Simulation summary

1. Ga₂GeSiO₇ (space group Cm): MACE-MPA-0 (machine-learned potential) volume per atom 11 Å³/atom
2. CoPt₃Al₆ intermetallic (space group P3m1): DFT (PBE) volume per atom 16 Å³/atom
3. Ga₄Te₃S (space group P3m1), -1% biaxial strain in the (0001) plane: PET-OMat-S+D3(BJ) (machine-learned potential) volume per atom 27 Å³/atom
4. tungsten molybdenum nitride (WMoN₂) (space group P3m1), +0.75% biaxial strain in the (0001) plane: PET-OMat-S (machine-learned potential) volume per atom 10 Å³/atom
5. Heusler LiAg2In (space group Fm-3m): DFT (PBE) volume per atom 18 Å³/atom [experimental value: volume 17.72 Å³/atom (diffraction)]
6. iridium cobalt silicide (IrCoSi₂) (space group P2₁), +1.2% uniaxial strain along [001]: MACE-MPA-0 (machine-learned potential) volume per atom 12 Å³/atom
7. Co2GaAl (space group P4/mmm): DFT (PBEsol) volume per atom 11 Å³/atom
8. magnesium tin nitride (space group P3m1): PET-OMat-S+D3(BJ) (machine-learned potential) volume per atom 14 Å³/atom
9. hafnium tungsten oxide (HfWO₄) (space group Cmmm), -1% biaxial strain in the (001) plane: PET-OMAD-S (machine-learned potential) volume per atom 12 Å³/atom
10. molybdenum rhenium sulfide (Mo₃ReS₈) (space group Imm2), -1.2% uniaxial strain along [100]: PBE+D3(BJ) volume per atom 17 Å³/atom
11. AlCu intermetallic (space group Pm3̄m), at 8 GPa: DFT (PBE) volume per atom 13 Å³/atom [experimental value: AlCu (C2/m) at ambient pressure: volume 14.03 Å³/atom (diffraction)]
12. LiSbS₃ (space group R3c): PET-MAD-S 1.6 (machine-learned potential) volume per atom 20 Å³/atom
13. PZT 50/50 (space group P4mm): DFT (PBEsol) volume per atom 13 Å³/atom
14. ruthenium cobalt nickel germanide (Ru₂CoNiGe₄) (space group R3̄m): DFT (PBEsol) volume per atom 13 Å³/atom
15. lanthanum palladium cobalt silicide (La₂PdCoSi₄) (space group Amm2), at 4 GPa: DFT (PBEsol) volume per atom 18 Å³/atom
16. ZrTi₃Re₈ intermetallic (space group P3m1): DFT (PBEsol) volume per atom 16 Å³/atom